DFT-PBEsol gives Cu3In (I4/mmm) a mean density of states in a window of roughly ±0.2 eV centred on E$_{F}$ of 0.285 states/eV per atom and a mean Fermi velocity ⟨v$_{F}$⟩ of 12.10 10⁵ m/s.
DFT-r2SCAN gives FrLuO$_{2}$ (P6$_{3}$/mmc) (remark: without LO-TO splitting) a maximum zone-center phonon frequency (no LO-TO splitting) of 472 1/cm.
DFT-PBEsol gives ScPtNiSn (F$\bar{4}$3m) an E$_{form}$ of -0.75 eV per atom.
DFT-HSE06 predicts that In$_{3}$GaAs$_{3}$Sb (R3m) has a min. optical phonon freq. at Γ (imag. as negative) of 36.57 1/cm.
PBEsol+DMFT gives LaIr$_{3}$Ni$_{2}$ (P6/mmm) a highest long-lived on-site d-electron moment in the paramagnetic (PM) phase of 0.088 μ_B, a largest instantaneous d-electron local moment of 1.058 μ_B and a quasiparticle mass enhancement of 1.159.
DFT-PBEsol predicts that rhombohedral Al4C3 (R-3m) (-1.5% uniaxial strain along [1-100]) (remark: without LO-TO splitting) has a maximum zone-center phonon frequency (no LO-TO splitting) of 859 1/cm. When Al4C3 (R-3m) is measured, the highest zone-centre phonon is 864 cm⁻¹ (the highest of six Raman-active modes, at room temperature, by Raman spectroscopy, on a powder).
DFT-PBEsol predicts that SrPt$_{3}$Sn$_{2}$ (P6/mmm) has a calculated band-gap energy of 0.00 eV.
DFT-HSE06 predicts that YCu$_{2}$As$_{2}$ (P$\bar{3}$m1) has a calculated band-gap energy of 0.00 eV.
DFT-PBEsol predicts that CaPN (P2$_{1}$/m) (remark: without LO-TO splitting) has a maximum zone-center phonon frequency (no LO-TO splitting) of 952 1/cm.
r²SCAN+D3(BJ)-ATM predicts that LaLuCu$_{2}$O$_{2}$S$_{2}$ (P4mm) has an E$_{form}$ of -2.26 eV per atom.
DFT-HSE06 predicts that ScCd$_{2}$ (P6/mmm) has a mean density of states in a window of roughly ±0.2 eV centred on E$_{F}$ of 0.620 states/eV per atom, a mean Fermi velocity ⟨v$_{F}$⟩ of 5.899 10⁵ m/s, an arithmetic mean of the Voigt and Reuss shear moduli of 37.71 GPa, a Young's modulus (Voigt–Reuss–Hill average) of 95.07 GPa, an elastic constant C$_{11}$ of 134.2 GPa and an elastic constant C$_{12}$ of 44.27 GPa.
DFT-r2SCAN predicts that MgZnHfTiN$_{4}$ (P2/m) (remark: without LO-TO splitting) has a maximum zone-center phonon frequency (no LO-TO splitting) of 703 1/cm.
DFT (LDA) predicts that SiSe2 (P3221) has an ε$_{s}$ of 11.7.
rVV10 gives MgSn$_{3}$O$_{4}$ (Pmm2) a bulk modulus B of 32 GPa.
DFT-r2SCAN gives GePb3SiC4Sn (P1) a volume of 18.1 Å³/atom.
DFT-PBEsol predicts that Cs$_{2}$RbKClF$_{3}$ (Pm) has an electron effective mass m* of 0.46 mₑ.